First-principles data

crystal & space group & system & functional & result & measured \\
\hline
Cl3 O1 P1 & Cmc2$_1$ & - & rev-vdW-DF2 & E$_{form}$ -1.15 eV atom⁻¹ & Cl3 O1 P1 (phase not stated): formation enthalpy = -628.9 kJ/mol (298 K) \\
NaAgTe & Pnma & - & HSEsol & magnetization M 0.00 μB/atom & - \\
AgCuSc2S4 & P3m1 & - & HSEsol & magnetization M 0.00 μB/atom & - \\
Li$_2$WO$_4$(IV) & - & - & PBE & ρ 5.80 g/cm^3; energy relative to competing phases 9 meV/atom; atomization energy per atom 5.69 eV atom⁻¹ & - \\
Cl2 H2 Si1 & Cmcm & - & r2SCAN+D4 & E$_{form}$ -0.75 eV atom⁻¹ & - \\
B2 Be2 Ca1 O6 & P$\bar{1}$ & V$_\text{O}$ center & the study of a defect in DD-RSH-CAM (on r2SCAN's structures) & donor ionisation energy E$_C$ − E$_D$ calculated with DD-RSH-CAM 4.28 eV; DD-RSH-CAM acceptor transition level of the defect relative to the valence band maximum 8.27 eV; distance of the deepest charge transition level from the closer band edge, calculated with DD-RSH-CAM 4.28 eV & - \\
Sb1 Se2 Te1 Tl3 & Cm & - & r2SCAN+rVV10 & cell volume per atom 31.7 A^3/atom & - \\
Al1 N1 O2 Sn1 & Cc & - & PBE & E$_{form}$ -1.47 eV atom⁻¹ & - \\
As2 Co2 La1 & P4/nmm & - & PBE & magnetization M 0.15 μB/atom & As2 Co2 La1 (I4/mmm): net moment = 0.176 μB/atom (with 1.98 Co atoms per formula unit, at 10 K, from the magnetisation in a field, on a polycrystal) \\
F3 Mn1 & P6/m & - & r2SCAN+U & energy of the lowest non-ferromagnetic order relative to the ferromagnetic state 13 meV per magnetic atom & - \\
Ga2 Rh2 Sr1 & I4/mmm & - & r2SCAN & computed band gap 0.00 eV & - \\
Th$_2$CH$_3$ & P$\bar{3}$m1 & - & r2SCAN & bulk modulus K 132 GPa & - \\